| compound | symmetry | functional | volume [Å³/atom] | lab value |
|---|---|---|---|---|
| AsP | Cmc2_1 | PBE+D3(BJ) | 19.7 | - |
| Li2CuO2 | Immm | MACE-MPA-0 (machine-learned potential) | 10.2 | volume 9.62 Å³/atom (diffraction) |